trigonal BiI3 (P-31m) by r2SCAN meta-GGA => electronic permittivity by r2SCAN 6.09; vs experimental value: BiI3 (R-3): electronic permittivity = 6.4 (along c)
Cs2O2 (Immm) by r2SCAN meta-GGA => electronic permittivity by r2SCAN 2.97
orthorhombic K2SiO3 (Cmcm) by r2SCAN meta-GGA => electronic permittivity by r2SCAN 2.38
monoclinic Al3PSe3 (Cm) by r2SCAN meta-GGA => electronic permittivity by r2SCAN 5.98
monoclinic Ra2AcNbO6 (C2/m) by r2SCAN meta-GGA => electronic permittivity by r2SCAN 4.42
trigonal CaCd2AsP (P3m1) by r2SCAN meta-GGA => electronic permittivity by r2SCAN 10.57
KBiF4 (P21) by r2SCAN meta-GGA => electronic permittivity by r2SCAN 2.66
triclinic CsP3O8 (P1) by r2SCAN meta-GGA => electronic permittivity by r2SCAN 2.31
orthorhombic LaClF2 (Cmcm) by r2SCAN meta-GGA => electronic permittivity by r2SCAN 3.00
orthorhombic RbSrBr3 (Pnma) by r2SCAN meta-GGA => electronic permittivity by r2SCAN 2.72
orthorhombic Mg3PoS2 (Cmc2_1) by r2SCAN meta-GGA => electronic permittivity by r2SCAN 4.71
CdHfN2 (P3m1) by r2SCAN meta-GGA => electronic permittivity by r2SCAN 8.17